{"compound": "NbMoCN", "space_group": "#160", "method": "LDA", "DOS near EF (about ±0.2 eV) [states/eV per atom]": 0.410, "mean Fermi speed [10⁵ m/s]": 5.107}
{"compound": "NbPdGe", "space_group": "#186", "system": "at the lattice parameters of HfPdGe", "method": "LDA", "DOS near EF (about ±0.2 eV) [states/eV per atom]": 1.047}
{"compound": "SnSi6C", "space_group": "#156", "system": "at a pressure of 15 GPa", "method": "LDA", "DOS near EF (about ±0.2 eV) [states/eV per atom]": 0.257}
{"compound": "TiWVC3", "space_group": "#156", "method": "HSE06", "DOS near EF (about ±0.2 eV) [states/eV per atom]": 0.351}
{"compound": "PtIn2", "space_group": "#225", "method": "r2SCAN", "DOS near EF (about ±0.2 eV) [states/eV per atom]": 0.362, "mean Fermi speed [10⁵ m/s]": 11.94}
{"compound": "SrIrCuZn", "space_group": "#160", "system": "uniaxial [1-100] strain of -1.5%", "method": "r2SCAN+SOC", "DOS near EF (about ±0.2 eV) [states/eV per atom]": 0.422, "mean Fermi speed [10⁵ m/s]": 4.741, "elastic strain energy [meV per atom]": 2.185, "uniaxial stress (tension positive) [GPa]": -2.183}
{"compound": "TaRuN2", "space_group": "Pmm2", "method": "LDA+SOC", "DOS near EF (about ±0.2 eV) [states/eV per atom]": 0.349, "mean Fermi speed [10⁵ m/s]": 4.219}
{"compound": "Rh4IrAl5", "space_group": "#123", "method": "mBEEF", "DOS near EF (about ±0.2 eV) [states/eV per atom]": 0.218}
{"compound": "Ti4WRu3", "space_group": "#123", "method": "LDA", "DOS near EF (about ±0.2 eV) [states/eV per atom]": 0.562}
{"compound": "Co4HfNbSi4", "space_group": "#65", "system": "uniaxial [100] strain of +2.4%", "method": "rSCAN", "DOS near EF (about ±0.2 eV) [states/eV per atom]": 0.470}
{"compound": "ZnAu2Al", "space_group": "#8", "method": "HISS+SOC", "DOS near EF (about ±0.2 eV) [states/eV per atom]": 0.183, "mean Fermi speed [10⁵ m/s]": 12.41}
{"compound": "PdTe2", "space_group": "P-3m1", "method": "SCAN+rVV10", "DOS near EF (about ±0.2 eV) [states/eV per atom]": 0.467, "mean Fermi speed [10⁵ m/s]": 7.129}
{"compound": "Mg2AuAg", "space_group": "#225", "system": "initial space group I4/mmm", "method": "LAK", "DOS near EF (about ±0.2 eV) [states/eV per atom]": 0.267, "mean Fermi speed [10⁵ m/s]": 12.96, "E − E(Fm-3m) [meV per atom]": -2.50}
{"compound": "TiNiPt5", "space_group": "#123", "method": "r2SCAN", "DOS near EF (about ±0.2 eV) [states/eV per atom]": 0.951, "spin polarization near EF [%]": -42.46, "maximum local spin moment [Bohr magnetons]": 1.170}
{"compound": "Au3In", "space_group": "Pmmn", "system": "-3% uniaxial strain along [001]", "method": "HSE06", "DOS near EF (about ±0.2 eV) [states/eV per atom]": 0.266, "uniaxial stress (tension positive) [GPa]": -1.335}
{"compound": "NbW3", "space_group": "#71", "system": "at a pressure of 6 GPa", "method": "PBEsol", "DOS near EF (about ±0.2 eV) [states/eV per atom]": 0.387, "mean Fermi speed [10⁵ m/s]": 7.986}
{"compound": "TaNiCo4", "space_group": "F-43m", "method": "TM", "DOS near EF (about ±0.2 eV) [states/eV per atom]": 1.508, "spin polarization near EF [%]": -63.95, "maximum local spin moment [Bohr magnetons]": 1.264}
{"compound": "ZrTaMo2", "space_group": "#225", "system": "at the lattice parameters of ZrTaNb2", "method": "optB88-vdW", "DOS near EF (about ±0.2 eV) [states/eV per atom]": 1.331, "mean Fermi speed [10⁵ m/s]": 4.636}
{"compound": "PtZrF6", "space_group": "R-3", "method": "r2SCAN", "DOS near EF (about ±0.2 eV) [states/eV per atom]": 0.870}
{"compound": "La2FeNiO6", "space_group": "R-3", "method": "PBEsol", "DOS near EF (about ±0.2 eV) [states/eV per atom]": 0.471, "spin polarization near EF [%]": -96.07, "GH [GPa]": 39.99, "Young's modulus (Voigt–Reuss–Hill average) [GPa]": 112.0, "elastic constant C11 [GPa]": 246.3, "elastic constant C12 [GPa]": 180.2}
{"compound": "ZrNi2Si2", "space_group": "#139", "system": "(001)-plane biaxial strain: +2.4%, cell clamped out of plane", "method": "HSE06", "DOS near EF (about ±0.2 eV) [states/eV per atom]": 0.354, "elastic strain energy [meV per atom]": 17.43, "⟨σ∥⟩ (tension positive) [GPa]": 8.165}
{"compound": "Pd4AuSn", "space_group": "#12", "system": "uniaxial [001] strain of -1.5%", "method": "HSE06", "DOS near EF (about ±0.2 eV) [states/eV per atom]": 0.299, "elastic strain energy [meV per atom]": 1.022, "uniaxial stress (tension positive) [GPa]": -1.500}
{"compound": "platinum", "system": "uniaxial [001] strain of +1%", "method": "r2SCAN", "DOS near EF (about ±0.2 eV) [states/eV per atom]": 1.749, "mean Fermi speed [10⁵ m/s]": 4.360, "directionally averaged bare plasma frequency [eV]": 8.890, "Drude ħω_p (ab-plane component) [eV]": 8.879, "free-carrier plasma energy in the c direction [eV]": 8.914, "ρ0λ averaged over transport directions [10⁻¹⁶ Ω m²]": 3.582, "expt.": "unstrained Pt (Fm-3m): plasma energy 6.6 eV (300 K, infrared Drude fit), plasma energy 5.15 eV (Drude fit by eye to infrared optical constants)"}
{"compound": "ZnLaPt2Al2", "space_group": "#164", "method": "PBEsol", "DOS near EF (about ±0.2 eV) [states/eV per atom]": 0.499, "GH [GPa]": 32.71, "Young's modulus (Voigt–Reuss–Hill average) [GPa]": 89.48, "elastic constant C11 [GPa]": 191.7, "elastic constant C12 [GPa]": 116.4, "elastic constant C13 [GPa]": 78.09}